Simulation summary

Compound & Space group & experiment & Theory & Cell volume per atom [A^3/atom] \\
\hline
Au1 Bi8 Pd3 & R-3 & - & r²SCAN+rVV10 & 26.0 \\
Hf1 Sc1 Ti1 & Cmcm & - & DFT-r2SCAN & 21.2 \\
La1 Zn7 & Immm & - & DFT-r2SCAN & 17.5 \\
Ca1 N2 Si1 & I-42d & Ca1 N2 Si1 (Pbca): volume = 12.11 Å³/atom (150 K, diffraction) & DFT-r2SCAN & 12.0 \\